First-principles data

A Mn substitutional on Fe in Zr2FePtSb2 (I-42d) (sublattice concentration 1/4) was studied in PBEsol, where its total spin moment per cell equals 1 μ_B and its maximum spin magnetic moment on a single atom equals 0.754 μ_B. A P substitutional on S in HfTaS2Se2 (C2/m) (sublattice concentration 1/12) was studied in rVV10, where its substitutional energy equals 1.4 eV. Within MS0, a Pt substitutional on Ru in Mo2Ru3Ni3 (P-6m2) (sublattice concentration 1/9) (remark: doubtful: it includes the strain energy of another functional's geometry) is found to have a substitutional energy of -0.7 eV. The (100) surface of RbCuO2 (Cmcm) (12.1 Å thick layer) was studied in vdW-DF3-opt2 (remark: doubtful: it includes the strain energy of another functional's geometry), where its surface energy per unit area equals 0.3 J m-2. Within rev-vdW-DF2, an ultrathin sheet of BiSbSeTe2 (R3m) (thickness of 3 layers) is found to have a calculated lowest direct bandgap of 0.466 eV. Ti2CoCu (P4mm) was studied in PBEsol, where its DOS within ~0.2 eV of EF equals 1.052 states/eV per atom, its avg. Fermi velocity vF equals 2.056 10⁵ m/s, its degree of spin polarisation around EF equals -23.57 %, its Hill shear modulus equals 56.51 GPa, its VRH Young's modulus equals 150.8 GPa and its elastic stiffness c11 equals 192.4 GPa. A neutral vacancy on the La sublattice (next to 6 Ag and 1 Pd) in La4PdAg3 (Pmm2) (32-atom supercell, referenced to the pure elements) was studied in PET-OMat-S (machine-learned potential), where its E_form equals 1.8 eV. Within r2SCAN, CsKCd2Sb2 (P-3m1) is found to have a formation energy from the elements of -0.5 eV per atom. Within r2SCAN+D3(BJ), a neutral O vacancy (site 3 of 3) in KVS2O8 (C2/m) (36-atom cell, from the pure elements) (remark: doubtful: it includes the strain energy of another functional's geometry) is found to have an E_form of 3.3 eV. Within SevenNet-0 (machine-learned potential), the (11-20) surface of B8 aluminum monophosphide (5.4 Å thick layer) is found to have a surface energy per unit area of 0.7 J m-2. The (001) surface of FrGaS2 (C2/c) (10.9 Å thick layer) was studied in r2SCAN, where its surface energy per unit area equals 0.4 J m-2. Si substituting for Ge in GdNiAl4Ge2 (R-3m) (1 in 8) was studied in PBEsol, where its a-axis length equals 4.064 Å, its unit-cell parameter c equals 30.68 Å, its avg. dopant–NN distance (7 neighbors) equals 2.711 Å and its ΔV/V (per-atom volumes) equals -0.274 %. Within r2SCAN+D3(BJ)-ATM, a neutral vacancy on the Cu sublattice in BaCuGa3 (I4mm) (25-atom host supercell) is found to have a DOS within ~0.4 eV of EF of 0.410 states/eV per atom. Within mBEEF, a P substitutional on C (next to 3 Hf and 3 Zr) in Hf2Zr3C2N3 (R3m) (sublattice concentration 1/8) (remark: doubtful: it includes the strain energy of another functional's geometry) is found to have a substitutional energy of 1.4 eV. The (001) surface of KNaZnSe2 (C2/c) (8.1 Å thick layer) was studied in PBEsol, where its electron affinity (EA) equals 2.7 eV. The (001) surface of Ta4In (I4/m) (6.9 Å thick layer) was studied in r2SCAN+SOC, where its DOS within ~0.2 eV of EF equals 0.795 states/eV per atom. Within PBEsol, LaVNiP2 (I-4m2) is found to have a frequency of the lowest Γ-point optical mode (negative values denote imaginary frequencies) of 112.4 cm-1. Within HISS, CsKO2 (C2/c) is found to have a calculated widest band gap in the vicinity of the Fermi level of 4.117 eV and a calculated HOMO-LUMO energy gap ΔEHL of 4.117 eV. The (100) surface of MnNi4Ge (C2/m) (3.7 Å thick layer) was studied in HSE06 (remark: doubtful: it includes the strain energy of another functional's geometry), where its surface energy per unit area equals 1.7 J m-2. The (101) surface of Hf4NiAl (P4/mcc) (8.1 Å thick layer) was studied in r2SCAN+rVV10, where its vacuum work function equals 3.8 eV. Within PET-OMAD-S (machine-learned potential), Nb3Au2 (I4/mmm) is found to have a V/N of 17 Å³/atom. Measurements on Nb3Au2 (I4/mmm) find a volume of 17.34 Å³/atom (diffraction). A C substitutional on N in RaHN (I4mm) (sublattice concentration 1/8) was studied in SCAN+rVV10 (remark: doubtful: it includes the strain energy of another functional's geometry), where its substitutional energy equals 3.5 eV. Within r2SCAN, a Cl substitutional on Te in CuAlSeTe (Cc) (sublattice concentration 1/8) (remark: doubtful) is found to have a substitutional energy of 1.0 eV. An Ir substitutional on Rh in YRuRh2C (Cmmm) (sublattice concentration 1/12) was studied in LDA, where its DOS within ~0.4 eV of EF equals 0.534 states/eV per atom. Within r2SCAN, the (10-10) surface of Ag2Cr2TiSe6 (P-31m) (16.3 Å film) is found to have a surface energy per unit area of 0.6 J m-2. Within PET-OMat-S (machine-learned potential), a neutral vacancy on the Sb sublattice (site 1 of 6) in In3Ga5Sb8 (Pmm2) (32-atom supercell, referenced to the pure elements) is found to have an E_form of 2.5 eV. Fe2Co2Ni (I4mm) was studied in r2SCAN+rVV10, where its calculated VBM–CBM gap equals 0.0 eV. The (10-10) surface of BaRh2Sn (P6_3/mmc) (3.9 Å thick layer) was studied in PBEsol, where its vacuum work function equals 2.9 eV. A neutral He interstitial in MgMnCo3O8 (C2) (26-atom cell) was studied in PBEsol0 (remark: doubtful), where its calculated widest band gap in the vicinity of the Fermi level equals 2.891 eV. The (010) surface of CsLiCdO2 (P-1) (16.9 Å thick layer) was studied in HSE06, where its surface energy per unit area equals 0.5 J m-2. A (001) slab of ZrTi3Nb3 (slab thickness of about 15 Å, indexed in the ordered cell, Zr atoms nearest the surface replaced with Sc) was studied in r2SCAN, where its calculated VBM–CBM gap equals 0.0 eV. Within r2SCAN+SOC, the (100) surface of Hf2TiNbN4 (I-4m2) (11.0 Å film) is found to have a DOS within ~0.2 eV of EF of 0.386 states/eV per atom.